First-principles data

Calculations on CsRbI2 [R-3m] with MACE-MPA-0 (machine-learned potential) yield a ΔHf of -1.7 eV atom⁻¹.
Calculations on the (010) surface of brookite titanium dioxide [Pbca] (d_slab = 9.2 Å) with MACE-MPA-0 (machine-learned potential) yield a surface energy of 0.7 J m-2. Experiment gives TiO2 (brookite, Pbca) a mean surface energy of 1 J/m² (calorimetry).
Calculations on WTiO4 [Pnc2] with PW91+U yield a density of states within about 0.4 eV of the Fermi energy of 0.632 states/eV per atom.
With PET-OMat-S (machine-learned potential), we obtain for Sn at the As position in ZrCuSiAs [P4/nmm] (1 out of 8) a substitutional energy of 1.4 eV.
With r2SCAN meta-GGA, we obtain for the (001) surface of CoNiAl2 [P2_1] (d_slab = 13.7 Å) a density of states within about 0.2 eV of the Fermi energy of 0.636 states/eV per atom.
With PET-MAD-S 1.6+D3(BJ) (machine-learned potential), we obtain for the (11-20) surface of Zr2IrAuSn2 [R3m] (4.5 Å film) a surface energy of 1.8 J m-2.
With DFT (PBE), we obtain for the (001) surface of B1 silicon carbide (d_slab = 16.2 Å) an avg. NN distance rNN of 2.015 angstrom, a distance between the top and bottom atomic planes of the slab of 14.28 angstrom and a closest atom–atom distance of 2.003 angstrom.
With DFT (PBEsol), we obtain for SnPBr [Cm] a ΔHf of -0.2 eV atom⁻¹.
With HSEsol, we obtain for the (001) surface of HfTiO4 [P2/c] (7.7 Å film) a calculated Eg of 3.9 eV. In experiments on HfTiO4 (orthorhombic, Pbcn), the optical gap is 3.42 eV (film, annealed, indirect allowed transition, XPS Hf:Ti 0.38:0.62, optical absorption).
With DFT-LDA, we obtain for the (001) surface of aluminium phosphate [P2_1] (d_slab = 4.5 Å) an electron affinity χ of 3.0 eV.
Calculations on Zn at the Ni position in Eu3Ni4In4 [I-43m] (25% Zn-doped) with DFT (PBEsol) yield a lattice constant a of 7.807 angstrom, a mean distance between the dopant and its 7 nearest neighbours of 2.661 angstrom and a ΔV/V (per-atom volumes) of 2.950 %.
Calculations on neutral antisite Al on the Sb sublattice in InAlNSb [P3m1] (36-atom supercell, referenced to the pure elements) with DFT (PBEsol) yield an energy of formation of 0.8 eV.
With vdW-DF-C09, we obtain for the (010) surface of Ti2SiGe [Cmmm] (8.6 Å film) a density of states within about 0.2 eV of the Fermi energy of 0.730 states/eV per atom.
Calculations on the (0001) surface of CoIr2 [P-3m1] (19.1 Å film) with RPBE yield a calculated Eg of 0.0 eV.
Calculations on BaSrHfZrO6 [Pmmm] with DFT (PBEsol) yield a volume per atom of 14 Å^3/atom.
Calculations on PbGe3 [P-4m2] with DFT-LDA yield a density of states within about 0.4 eV of the Fermi energy of 0.079 states/eV per atom.
Calculations on the (11-20) surface of alpha-zirconium [P6_3/mmc] (d_slab = 8.1 Å) with DFT (PBEsol) (remark: doubtful: it includes the strain energy of another functional's geometry) yield a surface energy of 2.0 J m-2. Experiment gives Zr (α (hcp), P63/mmc) a mean surface energy of 1.9 J/m².
Calculations on a neutral Ta vacancy in Ta4Zn5 [I4/mmm] (in the tantalum-rich limit, using a cell of 27 atoms) with PET-OMat-S (machine-learned potential) yield an energy of formation of 2.2 eV.
Calculations on Mg substituting for Li (site 1 of 3) in Li4MoCrO8 [Amm2] (1 in 8) with optB88-vdW+U yield a total spin moment per cell of 0.999 μB and a maximum site-projected spin moment of 1.021 μB.
Calculations on HfZrBr2Cl6 [P1] with PBE+D3(BJ) yield a ΔE_mix vs. P2 HfZrCl8 and P2 HfZrBr8 of 1.228 meV per atom.
With DFT (PBEsol), we obtain for a (111)-oriented film of gold (thickness ~12 Å, Fe replacing the outermost Au atoms) (remark: doubtful) a thickness between the outermost atoms of 8.895 angstrom and a first-neighbor distance from a substitutional site to the film's host atoms of 2.648 angstrom.
Calculations on a sheet of MoSeTe [Cm] (1 layer) with PBE+D3(BJ) yield an energy of cleavage of 0.6 J m-2.
With DFT (PBEsol), we obtain for the (010) surface of SrCaNi4As4 [C2/m] (d_slab = 4.1 Å) an E_vac − EF of 4.0 eV.
Calculations on Te at the S position in wurtzite cadmium sulphide [P6_3mc] (1 out of 24) with DFT (PBEsol) yield a lattice constant a of 4.142 angstrom, a c-axis length of 6.743 angstrom, a mean distance between the dopant and its 4 nearest neighbours of 2.755 angstrom and a ΔV/V (per-atom volumes) of 1.365 %.
With DFT (PBEsol), we obtain for CdHgSSe [R3m] a ΔHf of -0.4 eV atom⁻¹.
Calculations on a neutral Al vacancy (site 1 of 2) in Al3In [I4/mmm] (in the indium-rich limit, using a cell of 36 atoms) with DFT (PBEsol) yield an energy of formation of 0.4 eV.
With DFT (PBE), we obtain for Be4TeO7 [F-43m] a lattice constant a of 7.659 angstrom. Experiment gives it a = 7.577 Å (diffraction).
Calculations on the (0001) surface of corundum vanadium(III) oxide [R-3c] (d_slab = 9.5 Å) with DFT (PBEsol) yield an E_vac − EF of 3.3 eV. Experiment gives V2O3 (R-3c) a work function of 4.9 eV (photoemission spectroscopy).
With r2SCAN meta-GGA, we obtain for the (11-20) surface of ZrTiN2 [R-3m] (d_slab = 7.8 Å) a calculated Eg of 0.0 eV.
Calculations on a neutral O vacancy (site 1 of 6) in MgZnO2 [Amm2] (24-atom cell, from the pure elements) with PBE+D3 (remark: doubtful: it includes the strain energy of another functional's geometry) yield an energy of formation of 5.4 eV.
Calculations on Al2Rh [P4/mmm] with WC yield a density of states within about 0.4 eV of the Fermi energy of 0.385 states/eV per atom.
Calculations on a neutral Ga vacancy in gallium nitride (36-atom supercell) with DFT (PBEsol) yield a maximum site-projected spin moment of 0.441 μB.